First-principles data

According to HSE06, tetragonal AgZrZn2 (P4/mmm, tetragonal) (remark: without LO-TO splitting) has a highest zone-center phonon of 191 cm⁻¹.
According to r2SCAN, orthorhombic ordered Ga0.75Al0.25Sb (Amm2, orthorhombic) has a lowest optical phonon at the zone centre (negative if imaginary) of 45.97 cm⁻¹, a mean lattice thermal conductivity at 300 K of 35.52 W/(m K) and a mean lattice thermal conductivity at 300 K with a single isotope of each element of 36.25 W/(m K).
At the r2SCAN level, Y4SbS3 (Cmmm) shows a phonon-limited resistivity at 300 K of 48 μΩ cm.
At the MACE-MPA-0 (machine-learned potential) level, tetragonal BaAg2O2 (I4_1/amd, tetragonal) shows a highest zone-centre vibration of the computed cell of 492.5 cm⁻¹.
At the AM05 level, monoclinic YScAu2O6 (P2/m, monoclinic) (remark: doubtful: the gap is so narrow that the bands may be inverted) shows an electron effective mass of 2.98 electron masses.
At the r2SCAN level, cubic IrAg3 (Pm-3m, cubic) shows a Drude plasma energy (mean over directions) of 5.937 eV and a resistivity times mean free path, ρλ (mean over directions) of 8.499 10⁻¹⁶ Ω m².
At the PET-MAD-S 1.6 (machine-learned potential) level, monoclinic Ba2CaNbO6 (C2/m, monoclinic) (-3% uniaxial strain parallel to [100]) shows a lowest optical phonon at the zone centre (negative if imaginary) of -25.28 cm⁻¹.
At the LAK level, SrMoAsO6 (P312) shows a density of states within about 0.2 eV of the Fermi level of 0.295 states/eV per atom.
According to LDA, CoGe2 (Fm-3m) has a volume of 14 Å³ per atom.
According to PBEsol, rhombohedral ordered Mg0.5Zn0.5Se0.5Te0.5 (R3m, rhombohedral) ((0001) plane strained biaxially by +0.8%) has a lowest optical phonon at the zone centre (negative if imaginary) of 47.30 cm⁻¹.
According to PET-MAD-S 1.6+D3(BJ) (machine-learned potential), MgCd4Hg3Se8 (P3m1) has a bulk modulus of 50 GPa.
At the HSE06 level, tetragonal AgCu2PSe4 (I-42m, tetragonal) shows a calculated band gap of 1.4 eV.
At the PBEsol+D3(BJ) level, kesterite-type CZTS ((001) plane strained biaxially by -1.2%) shows an energy relative to the unstrained cell of 1.420 meV/atom and a mean in-plane stress, positive in tension of -1.006 GPa.
At the HSE06 level, trigonal PdAuCoSn2 (P3m1, trigonal) shows a calculated band gap of 0.0 eV.
According to PBEsol, rhombohedral MgSnCl6 (R-3, rhombohedral) has a hole mass (harmonic mean over directions) of 0.955 m_e, a shear modulus (Hill average) of 18.52 GPa, a Young's modulus (Hill average) of 45.05 GPa, an elastic constant C11 of 44.20 GPa and an elastic constant C12 of 8.52 GPa.
At the AM05 level, rhombohedral ordered In0.5Ga0.5N (R-3m, rhombohedral) shows a calculated smallest direct gap of 0.668 eV. Measurements on In0.5Ga0.5N (alloy, wurtzite, P63mc) find a band gap of 1.75 eV (film, 295 K, optical absorption).